{"compound": "half-Heusler CuCdSb", "method": "rSCAN", "density of states within about 0.2 eV of the Fermi level [states/eV per atom]": 0.283, "mean Fermi velocity [10⁵ m/s]": 8.447}
{"compound": "hcp Al", "space_group": "P6_3/mmc", "system": "[0001] axis strained uniaxially by +1.6%", "method": "vdW-DF3-opt1", "density of states within about 0.2 eV of the Fermi level [states/eV per atom]": 0.413, "mean Fermi velocity [10⁵ m/s]": 15.39, "uniaxial stress, positive in tension [GPa]": 0.544}
{"compound": "PbRaSe2", "space_group": "R-3m", "method": "PET-MAD-S 1.6 (machine-learned potential)", "elastic constant C44 [GPa]": 29.62, "Poisson's ratio (Hill average)": 0.270, "longitudinal speed of sound in a polycrystal [km/s]": 3.154, "transverse speed of sound in a polycrystal [km/s]": 1.770, "elastic Debye temperature [K]": 179.6}
{"compound": "Ni2Zr6ON", "space_group": "C2/m", "method": "PET-OMAD-S (machine-learned potential)", "bulk modulus [GPa]": 149}
{"compound": "rocksalt InN", "space_group": "Fm-3m", "system": "(110)-plane biaxial strain: -0.8%", "method": "PBEsol", "remark": "without LO-TO splitting", "top optical phonon [cm⁻¹]": 301, "measured": "InN (F-43m): highest zone-centre phonon = 457 cm⁻¹ (film, Raman scattering)"}
{"compound": "dehydroxylated pyrophyllite (Al2Si4O11)", "method": "r2SCAN+D3(BJ)", "longest distance from O to its first shell of neighbours [Å]": 1.933}
{"compound": "Mg3BN3", "space_group": "P4/mmm", "system": "[001] axis strained uniaxially by +1%", "method": "r²SCAN", "lowest optical phonon at the zone centre (negative if imaginary) [cm⁻¹]": 153.0}
{"compound": "SnPb4S3Te2", "space_group": "Imm2", "method": "PBEsol", "theoretical band gap [eV]": 0.00}
{"compound": "GaAlRh3Fe", "space_group": "I4/mmm", "method": "LDA", "theoretical band gap [eV]": 0.00}
{"compound": "AlGa3NAs3", "space_group": "Pmm2", "system": "in the Ga3AlNP3 lattice", "method": "PBEsol", "theoretical band gap [eV]": 0.23}
{"compound": "Ti2Hf2C3", "space_group": "I4/mmm", "method": "PBEsol", "bulk modulus [GPa]": 207}
{"compound": "Ag3Ru3MoTa", "space_group": "P-6m2", "system": "in the TaMoRu3Pt3 lattice", "method": "BLYP", "density of states within about 0.2 eV of the Fermi level [states/eV per atom]": 0.809}